Simulation summary

Crystal; Space group; Case; Functional; Remark; Result; measured
MgSn2WO6; R3; -; GGA-PBEsol; -; lowest zone-center optical phonon frequency (negative if imaginary) 48.13 1/cm; -
tetragonal BeO; I4/m; (001)-plane biaxial strain: +4.5%; r²SCAN; -; lattice strain Δd/d_0 of the (001) planes -1.927 %; -
Ti3Ge; Pm-3m; -; HSE; -; E_f -0.41 eV/atom; -
GaAlBP3; P3m1; -; MACE-MPA-0 (machine-learned potential); -; lowest zone-center optical phonon frequency (negative if imaginary) 82.95 1/cm; -
BaCaPBr; R-3m; -; PET-OMat-S (machine-learned potential); doubtful: it relaxed to a cell whose proportions differ from the given one's by over 8%; E_f -1.57 eV/atom; -
NbAsP; P4/nmm; -; PET-OMat-S (machine-learned potential); -; "Voigt–Reuss–Hill shear modulus 85.67 GPa; modulus of elasticity (Hill average) 215.1 GPa; second-order elastic constant C11 237.6 GPa; second-order elastic constant C12 114.5 GPa; second-order elastic constant C13 81.18 GPa; second-order elastic constant C33 290.1 GPa"; -
hexagonal WMoTaC3; P-6; -; HSE; -; E_f -0.21 eV/atom; -
zircon (ZrSiO4); -; -; r²SCAN; -; "unit-cell edge length a 6.623 angstrom; length of lattice vector c 5.996 angstrom; density ρ 4.629 g/cm3; nearest-neighbor distance averaged over all atoms 1.710 angstrom; average nearest-neighbor distance around Si (CN = 4) 1.625 angstrom"; a = 6.604, c = 6.006 Å (zircon, natural, annealed 1 h at 1100 C in borate flux, X-ray powder diffraction), density 4.68 g/cm³ (zircon, theoretical density)
rutile-type ZrO2; P42/mnm; (001)-plane biaxial strain: +1%; PET-MAD-S 1.6 (machine-learned potential); -; volume 13.0 Å³ per atom; unstrained ZrO2 (P21/c): volume 11.73 Å³/atom (298 K, diffraction)
trigonal BaSi2; P-3m1; -1.5% biaxial strain in the (10-10) plane; SOGGA; -; volume 23.5 Å³ per atom; unstrained BaSi2 (P-3m1): volume 25.20 Å³/atom (diffraction)
rhombohedral K2RbBiF6; R3; (11-20)-plane biaxial strain: +3%; GGA-PBEsol; -; "energy relative to the unstrained structure 3.639 meV/atom; mean in-plane stress σ_∥ (positive = tensile) 0.909 GPa"; -
orthorhombic Ag3Zn2Al; Cmmm; -; HSE; -; E_f -0.06 eV/atom; -
hexagonal SrCuAs; P63/mmc; -; PBEsol+D3(BJ); -; DOS near E_F (about ±0.2 eV) 0.110 states/eV per atom; -
cubic Pt2CuIn; Fm-3m; -; r²SCAN+D3(BJ)-ATM; -; E_f -0.36 eV/atom; -
Hf4AuGeN2; P-6m2; -; GGA-PBEsol; without LO-TO splitting; maximum zone-center phonon frequency (no LO-TO splitting) 530 1/cm; -
tetragonal Mg2La2Pd; I4/mmm; +3% equibiaxial strain in (001), other strain components zero; GGA-PBEsol; without LO-TO splitting; maximum zone-center phonon frequency (no LO-TO splitting) 196 1/cm; -